We ran r2SCAN, at 300 K with vibrations on calcium ferrite-type CaAl2O4 (Pnma) and found that its equilibrium volume at room temperature (r2SCAN + phonons) is 9.53 A^3/atom. Measurements on CaAl2O4 (P21/c) find a volume of 12.76 Å³/atom (diffraction).
When full-Heusler Pd2ScSn is calculated with r2SCAN+rVV10, at 300 K with vibrations, the equilibrium volume at room temperature (r2SCAN + phonons) is 17.52 A^3/atom. In the lab, Pd2ScSn (Fm-3m) shows a volume of 17.19 Å³/atom (diffraction).
We ran r2SCAN+rVV10, at 300 K with vibrations on scheelite-type BiF4Li and found that its equilibrium volume at room temperature (r2SCAN + phonons) is 13.04 A^3/atom. Experiment gives BiF4Li (I41/a) a volume of 13.25 Å³/atom (diffraction).
When Th3P4-type La3Te4 is calculated with r2SCAN, at 300 K with vibrations, the equilibrium volume at room temperature (r2SCAN + phonons) is 33.28 A^3/atom. As measured, it has a volume of 31.79 Å³/atom (diffraction).